Benchmark for LiN3·H2O (P63/mcm)

### Volume
| source | value | notes |
|---|---|---|
| r2SCAN | 9.54 Å³/atom | calculated |
| lab | 9.86 Å³/atom | diffraction |